Simulation summary

crystal; space group; system; functional; result; experiment
ordered W0.5Mo0.5Al5; #149; -; GGA-PBE; "a 4.912 Å; lattice parameter c 8.885 Å"; -
trigonal Te; P3221; Sb substituting for Te, 3.7% Sb; PBE+D3(BJ); "a 4.337 Å; lattice parameter c 6.006 Å"; -
Mg2AlN2I; I-4m2; -; r²SCAN; "a 3.904 Å; lattice parameter c 11.49 Å"; -
Au2SnS3; Cc; -; r²SCAN; "a 7.430 Å; cell parameter along the b axis 15.53 Å; lattice parameter c 6.328 Å"; -
hexagonal-diamond Ge; P63/mmc; Al substituting for Ge, under +2.4% of biaxial strain in the (0001) plane, 6.25% Al; GGA-PBEsol; "a 4.102 Å; lattice parameter c 6.580 Å; ⟨d_NN⟩ (dopant site, 4-fold coordination) 2.488 Å; volume change per atom 0.312 %"; -
MgAgAs-type GePtTi; -; Cu on the Pt site, 1 out of 8; GGA-PBE; "a 5.968 Å; ⟨d_NN⟩ (dopant site, 8-fold coordination) 2.538 Å; volume change per atom -1.011 %"; -
ordered InSe0.5S0.5; #187; +0.8% biaxial strain in the (0001) plane; PBE+D3(BJ); "a 3.976 Å; lattice parameter c 16.33 Å"; -
Ni5Pt2; #166; -; GGA-PBEsol; "a 2.613 Å; lattice parameter c 42.84 Å"; -
rock-salt SeSr; #225; -; GGA-PBEsol; "a 6.204 Å; crystal density 4.633 g cm⁻³; nearest-neighbor distance averaged over all atoms 3.102 Å; average distance between Se and its 6 nearest neighbours 3.102 Å"; a = 6.23 Å (cF8), density 4.54 g/cm³
Mo2S4Se2V; #8; -; PBE+D3(BJ); "a 12.02 Å; cell parameter along the b axis 3.199 Å; lattice parameter c 9.495 Å; crystal density 5.556 g cm⁻³; nearest-neighbor distance averaged over all atoms 2.390 Å; β angle of the conventional unit cell 120.0 deg"; -
Al5GaN3P3; #8; Sc on the Al site (site 1 of 5), 1 out of 15; GGA-PBE; "a 12.70 Å; cell parameter along the b axis 3.567 Å; lattice parameter c 8.564 Å; ⟨d_NN⟩ (dopant site, 3-fold coordination) 2.153 Å; volume change per atom 1.530 %"; -
ordered Hf0.5Ti0.5SeTe; #156; Ga on the Ti site, 1 out of 4; r2SCAN+D3(BJ); "a 3.775 Å; lattice parameter c 12.92 Å; ⟨d_NN⟩ (dopant site, 6-fold coordination) 2.724 Å; volume change per atom 1.337 %"; -
Al3AsBiSb; #156; Pb on the Al site (next to 1 As and 3 Sb), 1 out of 12; r²SCAN; "a 4.339 Å; lattice parameter c 10.63 Å; ⟨d_NN⟩ (dopant site, 4-fold coordination) 2.873 Å; volume change per atom 3.147 %"; -
Mo3N4Ta3; #99; -; GGA-PBE; "a 3.044 Å; lattice parameter c 12.65 Å; crystal density 12.56 g cm⁻³; nearest-neighbor distance averaged over all atoms 2.177 Å; shortest interatomic contact 2.134 Å"; -
AlAs2In2Sb; #156; -; GGA-PBEsol; "a 4.310 Å; lattice parameter c 10.59 Å"; -
ordered GaP0.4As0.6; #8; -; r²SCAN; "a 6.830 Å; cell parameter along the b axis 19.74 Å; lattice parameter c 3.946 Å"; -
cubic Rb2Te; -; -; r²SCAN; a 8.555 Å; a = 8.49 Å (powder)
B4ReTh; #65; Fe on the Re site, 1 out of 4; r²SCAN; "a 7.460 Å; cell parameter along the b axis 9.568 Å; lattice parameter c 3.725 Å; ⟨d_NN⟩ (dopant site, 11-fold coordination) 2.432 Å; volume change per atom -0.664 %"; -
ordered NbSe1.75Te0.25; #156; Ta on the Nb site (site 4 of 4), 1 out of 12; PBE+D3(BJ); "a 3.447 Å; lattice parameter c 24.84 Å; ⟨d_NN⟩ (dopant site, 6-fold coordination) 2.595 Å; volume change per atom 0.110 %"; -
Nb2AsP; Pc; Ta substituting for Nb (site 2 of 2), 1 in 16; GGA-PBE; "a 4.823 Å; cell parameter along the b axis 4.823 Å; lattice parameter c 6.269 Å; ⟨d_NN⟩ (dopant site, 6-fold coordination) 2.593 Å; volume change per atom -0.029 %"; -
tetragonal zircon BiO4V; #141; -; GGA-PBEsol; "a 7.303 Å; lattice parameter c 6.412 Å; crystal density 6.290 g cm⁻³; nearest-neighbor distance averaged over all atoms 1.828 Å; shortest interatomic contact 1.717 Å"; a = 7.3, c = 6.457 Å (zircon), density 6.25 g/cm³ (dreyerite, X-ray)
O8TiV3; #10; -; GGA-PBEsol; "a 4.553 Å; cell parameter along the b axis 2.843 Å; lattice parameter c 9.127 Å; crystal density 4.620 g cm⁻³; nearest-neighbor distance averaged over all atoms 1.903 Å; β angle of the conventional unit cell 90.33 deg"; -
BaO3Ti; #38; -; GGA-PBE; "a 3.977 Å; cell parameter along the b axis 5.796 Å; lattice parameter c 5.848 Å"; a = 3.99, b = 5.669, c = 5.682 Å (diffraction, on the paper's own axes)
2H-CGe; -; -; GGA-PBEsol; "a 3.217 Å; lattice parameter c 5.295 Å; crystal density 5.921 g cm⁻³; nearest-neighbor distance averaged over all atoms 1.973 Å; average distance between Ge and its 4 nearest neighbours 1.975 Å"; -
Si2Ti; -; (010) surface slab, around 8 Å in thickness; LDA; "a 4.737 Å; cell parameter along the b axis 4.843 Å; nearest-neighbor distance averaged over all atoms 2.479 Å; distance between the outermost atomic planes 7.040 Å"; -
Ga5PSb4; R3m; Ge substituting for Ga (site 3 of 5), 6.67% Ge; GGA-PBE; "a 4.319 Å; lattice parameter c 52.77 Å; ⟨d_NN⟩ (dopant site, 4-fold coordination) 2.709 Å; volume change per atom 0.910 %"; -
ordered Si0.5Sn0.5; #25; -; GGA-PBE; "a 4.261 Å; cell parameter along the b axis 4.298 Å; lattice parameter c 12.16 Å"; -
ordered GeS1.5Se0.5; -; As on the Se site in a sheet, 1 out of 6; GGA-PBEsol; "a 3.362 Å; cell parameter along the b axis 6.023 Å; distance between the outermost atomic planes 3.259 Å; ⟨d_NN⟩ (dopant site, 3-fold coordination) 2.654 Å; change in the in-plane area per atom -1.014 %"; -
MgO3Zn2; #8; -; r²SCAN; "a 11.77 Å; cell parameter along the b axis 3.259 Å; lattice parameter c 7.647 Å"; -
PtNi7; C2/m; Pd substituting for Ni (site 4 of 4), 14.3% Pd; GGA-PBEsol; "a 8.804 Å; cell parameter along the b axis 5.084 Å; lattice parameter c 4.389 Å; ⟨d_NN⟩ (dopant site, 12-fold coordination) 2.557 Å; volume change per atom 4.874 %"; -
ordered Hf0.25Ti0.75Si; #6; Al on the Si site (site 1 of 4), 6.25% Al substitution; r²SCAN; "a 5.077 Å; cell parameter along the b axis 3.675 Å; lattice parameter c 6.626 Å; ⟨d_NN⟩ (dopant site, 9-fold coordination) 2.650 Å; volume change per atom 0.770 %"; -
L12 AgAu3; #221; Pb on the Ag site, 1 out of 8; r²SCAN; "a 4.145 Å; ⟨d_NN⟩ (dopant site, 12-fold coordination) 3.002 Å; volume change per atom 1.841 %"; -